According to r²SCAN, Li2PbGeSeS3 (space group Cm) has a volume per atom of 22 Å³ per atom. At the r²SCAN+D3(BJ) level, Hg$_{3}$Zn$_{3}$Se$_{4}$Te$_{2}$ (space group #8) shows a volume per atom of 27 Å³ per atom. At the MS-B86bl level, HfZr3Ag2 (space group P4mm) shows a volume per atom of 21 Å³ per atom. According to LDA+U, YAgO$_{2}$ (space group #194) has a volume per atom of 16 Å³ per atom. Experiment gives CaZn2Ge2 (I4/mmm) a volume of 19.23 Å³/atom (diffraction). At the MACE-MPA-0 (machine-learned potential) level, CaZn$_{2}$Ge$_{2}$ (space group #12) (remark: doubtful) shows a volume per atom of 20 Å³ per atom. At the PBEsol level, CaSb2S3O (space group Cm) shows a volume per atom of 24 Å³ per atom. According to r²SCAN+rVV10+SOC, KCuInGaTe4 (space group I-4) (remark: doubtful: it relaxed to a cell whose proportions differ from the given one's by over 8%) has a volume per atom of 32 Å³ per atom. According to PET-OMat-S (machine-learned potential), HfTe (space group #109) has a volume per atom of 24 Å³ per atom.